DFT (r2SCAN) predicts that CsCaCu3F12 (R-3m) has a volume per atom of 16.6 A^3/atom.
r2SCAN+rVV10 gives sodium niobium vanadium oxide (NaNbV$_{2}$O$_{8}$) (Pmn2$_{1}$) a volume per atom of 12.5 A^3/atom.
DFT (r2SCAN) predicts that Mn$_{2}$NiPt intermetallic (P4/mmm) has a volume per atom of 13.3 A^3/atom.
r2SCAN+rVV10 predicts that Ba$_{2}$AsF (Fdd2) has a volume per atom of 31.8 A^3/atom.
DFT (r2SCAN) gives trinickel disulfide (P3$_{2}$21) a volume per atom of 13.0 A^3/atom. In experiments on Ni3S2 (R32), the volume is 13.50 Å³/atom (diffraction).
DFT-PBE predicts that Pr$_{2}$BeSi$_{2}$B$_{3}$ (Cmmm) has a volume per atom of 15.5 A^3/atom.
DFT (r2SCAN) predicts that lithium gallium vanadium oxide (LiGaVO$_{4}$) (C2) has a volume per atom of 10.1 A^3/atom.
PBE+U gives Ca4FeO5 (C2/m) a volume per atom of 13.4 A^3/atom.
DFT-PBE gives GdThTl intermetallic (P6$_{3}$/mmc) a volume per atom of 30.3 A^3/atom.
DFT (r2SCAN) predicts that gadolinium vanadium ruthenium silicide (GdV$_{2}$Ru$_{4}$Si$_{2}$) (P4/nmm) has a volume per atom of 15.2 A^3/atom.
r2SCAN+rVV10 predicts that UPS (I4/mmm) has a volume per atom of 19.7 A^3/atom. Experimentally, UPS (P4/nmm) has a volume of 19.34 Å³/atom (diffraction).
DFT (r2SCAN) predicts that Pd5In3 (Pbam) has a volume per atom of 16.7 A^3/atom. As measured, it has a volume of 16.35 Å³/atom (diffraction).
DFT (r2SCAN) gives Rb$_{2}$Yb$_{2}$Pt$_{7}$ intermetallic (P-3m1) a volume per atom of 23.0 A^3/atom.
DFT (r2SCAN) gives platinum tantalum sulfide (PtTa$_{2}$S$_{6}$) (C2/m) a volume per atom of 21.9 A^3/atom.
DFT (r2SCAN) gives Mg2ReH6 (Fm-3m) a volume per atom of 8.6 A^3/atom.
DFT (r2SCAN) gives barium telluride (F-43m) a volume per atom of 59.9 A^3/atom. In experiments on BaTe (Fm-3m), the volume is 42.62 Å³/atom (diffraction).
r2SCAN+rVV10 gives Zn(OH)$_{2}$·3H$_{2}$O (P1) a volume per atom of 7.4 A^3/atom.
DFT (r2SCAN) gives VTeS (P21/m) a volume per atom of 23.8 A^3/atom.
r2SCAN+rVV10 gives α-hafnium nitride bromide a volume per atom of 21.0 A^3/atom. Experimentally, it has a volume of 21.12 Å³/atom (diffraction).
DFT-PBE predicts that thorium iridium arsenide (ThIrAs) (I4$_{1}$md) has a volume per atom of 21.6 A^3/atom.
DFT (r2SCAN) gives potassium nickel sulfide (K$_{2}$Ni$_{3}$S$_{4}$) (Fddd) a volume per atom of 20.8 A^3/atom. Measurements on it find a volume of 20.80 Å³/atom (diffraction).
r2SCAN+U gives CrO2 (P41212) a volume per atom of 15.2 A^3/atom. Experimentally, CrO2 (P42/mnm) has a volume of 9.50 Å³/atom (diffraction).
DFT (r2SCAN) predicts that Eu$_{2}$H$_{2}$S (P-3m1) has a volume per atom of 18.9 A^3/atom.
DFT (r2SCAN) gives strontium gallium germanide (SrGaGe) (P-6m2) a volume per atom of 24.8 A^3/atom.